{"formula": "xenotime YPO4", "sg": "I41/amd, no. 141", "xc": "PET-OMAD-S (machine-learned potential)", "V/N [Å³ per atom]": 11.9, "experimental value": "volume 11.90 Å³/atom (diffraction)"}
{"formula": "CaH4Se2Br2", "sg": "C2/m", "xc": "HSE", "V/N [Å³ per atom]": 25.2}
{"formula": "chalcopyrite ZnSnAs2", "sg": "I-42d, no. 122", "case": "uniaxial [001] strain of -2.4%", "xc": "vdW-DF2", "V/N [Å³ per atom]": 28.6, "experimental value": "unstrained ZnSnAs2 (I-42d): volume 25.04 Å³/atom (diffraction)"}
{"formula": "Mg4CuGa", "sg": "I422", "xc": "PET-OMat-S (machine-learned potential)", "V/N [Å³ per atom]": 19.2}
{"formula": "Mg2PN3", "sg": "Cmc21, no. 36", "case": "ε_biax = +2% in the (100) plane", "xc": "r²SCAN", "V/N [Å³ per atom]": 11.1, "experimental value": "unstrained Mg2PN3 (Cmc21): volume 10.87 Å³/atom (diffraction)"}
{"formula": "NbIr2Cu", "sg": "P4/mmm", "xc": "OFR2", "V/N [Å³ per atom]": 14.2}
{"formula": "Bi3SbS4Br4", "sg": "P1, no. 1", "case": "ε_biax = -1.2% in the (100) plane", "xc": "rVV10", "V/N [Å³ per atom]": 28.2}
{"formula": "Ti2GaC", "sg": "R3m, no. 160", "xc": "r²SCAN+SOC", "V/N [Å³ per atom]": 13.6}
{"formula": "Sc2Ge2Se7", "sg": "C2/m, no. 12", "xc": "MACE-MPA-0 (machine-learned potential)", "V/N [Å³ per atom]": 28.4}
{"formula": "AgIr7", "sg": "P4/mmm, no. 123", "case": "ε_biax = -1% in the (110) plane", "xc": "PET-OMat-S (machine-learned potential)", "V/N [Å³ per atom]": 14.7}
{"formula": "LaAuO3", "sg": "R-3c, no. 167", "xc": "MACE-MPA-0 (machine-learned potential)", "V/N [Å³ per atom]": 14.1, "experimental value": "LaAuO3 (Pbcm): volume 15.02 Å³/atom (diffraction)"}
{"formula": "RhPdAs", "sg": "F-43m", "xc": "AM05", "V/N [Å³ per atom]": 15.7}
{"formula": "Sc6N3S2O", "sg": "C2/m", "xc": "MACE-MPA-0 (machine-learned potential)", "V/N [Å³ per atom]": 13.2}
{"formula": "Mo", "sg": "Im-3m", "case": "-0.8% biaxial strain in the (111) plane", "xc": "EAM (force field)", "V/N [Å³ per atom]": 15.5, "experimental value": "unstrained Mo (Im-3m): volume 15.57 Å³/atom (diffraction)"}
{"formula": "Zr4Ag3In", "sg": "P4/mmm, no. 123", "xc": "HSE", "V/N [Å³ per atom]": 20.3}
{"formula": "Ba2PtAu", "sg": "Amm2, no. 38", "xc": "r²SCAN+SOC", "V/N [Å³ per atom]": 31.4}
{"formula": "CdAlAsSe", "sg": "R3m, no. 160", "xc": "r²SCAN", "V/N [Å³ per atom]": 25.4}
{"formula": "MgRuPdIn", "sg": "F-43m", "case": "-1.6% biaxial strain in the (111) plane", "xc": "GGA-PBEsol", "V/N [Å³ per atom]": 15.4}
{"formula": "Ti2NbZn", "sg": "I4/mmm, no. 139", "xc": "LDA", "V/N [Å³ per atom]": 15.5}
{"formula": "Ir2CuZn", "sg": "P4mm, no. 99", "xc": "vdW-DF2", "V/N [Å³ per atom]": 15.2}
{"formula": "LaRu2SiAs", "sg": "I4mm, no. 107", "xc": "MS-B86bl", "V/N [Å³ per atom]": 18.0}
{"formula": "BeZn2OTe2", "sg": "P63mc, no. 186", "xc": "r²SCAN+D3(BJ)-ATM", "V/N [Å³ per atom]": 20.7}
{"formula": "TiNbVW", "sg": "F-43m, no. 216", "xc": "optB88-vdW", "V/N [Å³ per atom]": 16.0}
{"formula": "ZrVCo", "sg": "Imma", "xc": "MACE-MPA-0 (machine-learned potential)", "V/N [Å³ per atom]": 15.1}
{"formula": "Cd2Hg2ZnS5", "sg": "R3m", "xc": "HSE", "V/N [Å³ per atom]": 24.6}
{"formula": "yavapaiite-type SrGeP2O8", "sg": "C2/m, no. 12", "case": "uniaxial [010] strain of -0.5%", "xc": "GGA-PBEsol", "V/N [Å³ per atom]": 12.2, "experimental value": "unstrained SrGeP2O8 (C2/c): volume 12.17 Å³/atom (293 K, diffraction)"}
{"formula": "ZrV4W", "sg": "F-43m, no. 216", "case": "under an applied pressure of 9 GPa", "xc": "HSE", "V/N [Å³ per atom]": 14.4}
{"formula": "Fr2PdPtH4", "sg": "Amm2, no. 38", "xc": "HSE", "V/N [Å³ per atom]": 23.4}
{"formula": "ordered Nb0.5Ta0.5SiC2", "sg": "P3m1, no. 156", "xc": "GGA-PBEsol", "V/N [Å³ per atom]": 12.2}
{"formula": "CdScAsS", "sg": "R3m", "xc": "PET-MAD-S 1.6 (machine-learned potential)", "V/N [Å³ per atom]": 26.9}
{"formula": "Mn3PdPt2Ni6", "sg": "C2/m, no. 12", "xc": "r²SCAN", "V/N [Å³ per atom]": 12.5}
{"formula": "Sr2BaPbS4", "sg": "P2/m, no. 10", "xc": "mBEEF", "V/N [Å³ per atom]": 29.2}